DFT results

| crystal | space group | case | theory | remark | result | observed |
|---|---|---|---|---|---|---|
| Mg4ZnO5 | I4/m | +1% biaxial strain in the (100) plane | PET-MAD-S 1.6 (machine-learned potential) | - | mean lattice thermal conductivity at 300 K 13.50 W/(m K); lattice thermal conductivity across the c axis at 300 K 12.89 W/(m K); lattice thermal conductivity along the c axis at 300 K 14.70 W/(m K); mean lattice thermal conductivity at 300 K with a single isotope of each element 13.84 W/(m K) | - |
| rock-salt ZnO | Fm-3m, no. 225 | +1.5% uniaxial strain along [001] | DFT (r2SCAN) | doubtful: two programs disagree under PBEsol | mean lattice thermal conductivity at 300 K 9.944 W/(m K); lattice thermal conductivity across the c axis at 300 K 10.71 W/(m K); lattice thermal conductivity along the c axis at 300 K 8.415 W/(m K); mean lattice thermal conductivity at 300 K with a single isotope of each element 10.08 W/(m K) | unstrained ZnO (P63mc): thermal conductivity = 54 W/(m K) (single crystal, along c, 300 K); unstrained ZnO (hexagonal, P63mc): thermal conductivity = 54 W/(m K) (300 K, mean over crystal axes); unstrained ZnO (wurtzite, P63mc): thermal conductivity = 60 W/(m K) (in the basal plane) |
| GaAl<sub>2</sub>P<sub>2</sub>Sb | I-4m2, no. 119 | +1% biaxial strain in the (001) plane | PET-OMat-S (machine-learned potential) | - | mean lattice thermal conductivity at 300 K 22.36 W/(m K); lattice thermal conductivity across the c axis at 300 K 26.64 W/(m K); mean lattice thermal conductivity at 300 K with a single isotope of each element 22.93 W/(m K) | - |
| B2AsP | P3m1 | 4 + 4 superlattice | DFT (PBEsol) | - | mean lattice thermal conductivity at 300 K 317.6 W/(m K); lattice thermal conductivity across the c axis at 300 K 428.3 W/(m K); lattice thermal conductivity along the c axis at 300 K 96.29 W/(m K); mean lattice thermal conductivity at 300 K with a single isotope of each element 344.4 W/(m K) | - |
| MgGeN<sub>2</sub> | R-3m, no. 166 | -0.5% uniaxial strain along [11-20] | PET-OMAD-S (machine-learned potential) | - | mean lattice thermal conductivity at 300 K 20.83 W/(m K); lattice thermal conductivity across the c axis at 300 K 22.87 W/(m K); lattice thermal conductivity along the c axis at 300 K 16.75 W/(m K); mean lattice thermal conductivity at 300 K with a single isotope of each element 22.12 W/(m K) | - |
| zinc-blende InSb | F-43m | -1.2% uniaxial strain along [001] | DFT (r2SCAN) | - | mean lattice thermal conductivity at 300 K 16.32 W/(m K); lattice thermal conductivity across the c axis at 300 K 16.42 W/(m K); lattice thermal conductivity along the c axis at 300 K 16.13 W/(m K); mean lattice thermal conductivity at 300 K with a single isotope of each element 16.44 W/(m K) | unstrained InSb (F-43m): thermal conductivity = 20 W/(m K) (300 K), thermal conductivity = 16 W/(m K) (300 K, lattice part) |
| Ag<sub>2</sub>GaAlO<sub>4</sub> | Pmma, no. 51 | - | DFT (r2SCAN) | doubtful | mean lattice thermal conductivity at 300 K 22.28 W/(m K); mean lattice thermal conductivity at 300 K with a single isotope of each element 22.61 W/(m K) | - |
| MgZn2O3 | P3m1 | at 15 GPa | DFT (r2SCAN) | - | mean lattice thermal conductivity at 300 K 27.84 W/(m K); lattice thermal conductivity across the c axis at 300 K 30.62 W/(m K); lattice thermal conductivity along the c axis at 300 K 22.28 W/(m K); mean lattice thermal conductivity at 300 K with a single isotope of each element 29.59 W/(m K) | - |
| ordered Si<sub>0.5</sub>Ge<sub>0.5</sub> | C2/m, no. 12 | - | PET-OMat-S (machine-learned potential) | - | mean lattice thermal conductivity at 300 K 50.82 W/(m K); mean lattice thermal conductivity at 300 K with a single isotope of each element 57.01 W/(m K) | - |
| zinc-blende AlAs | F-43m | - | DFT (r2SCAN) | - | mean lattice thermal conductivity at 300 K 101.5 W/(m K); mean lattice thermal conductivity at 300 K with a single isotope of each element 101.5 W/(m K) | thermal conductivity = 91 W/(m K) (zincblende, 298 K) |
| Sc2InN3 | Immm | -0.8% biaxial strain in the (010) plane | PET-MAD-S 1.6 (machine-learned potential) | - | mean lattice thermal conductivity at 300 K 16.79 W/(m K); mean lattice thermal conductivity at 300 K with a single isotope of each element 16.81 W/(m K) | - |
| Mg<sub>2</sub>Ga<sub>3</sub>AlO<sub>8</sub> | R3m, no. 160 | -2.25% biaxial strain in the (0001) plane | PET-OMAD-S (machine-learned potential) | - | mean lattice thermal conductivity at 300 K 19.76 W/(m K); lattice thermal conductivity across the c axis at 300 K 18.80 W/(m K); lattice thermal conductivity along the c axis at 300 K 21.69 W/(m K); mean lattice thermal conductivity at 300 K with a single isotope of each element 20.05 W/(m K) | - |